Simulation summary

* GeSi3 (P3m1), -2% biaxial strain in the (10-10) plane: PET-OMat-S (machine-learned potential) (remark: without LO-TO splitting) highest Γ-point phonon frequency 497 1/cm [experiment: Si0.75Ge0.25 (diamond-type random alloy, Fd-3m): highest zone-centre phonon 502 cm⁻¹ (film, 300 K, Raman scattering)]
* In<sub>3</sub>GaTe<sub>4</sub> (I-42m): LDA (remark: without LO-TO splitting) highest Γ-point phonon frequency 203 1/cm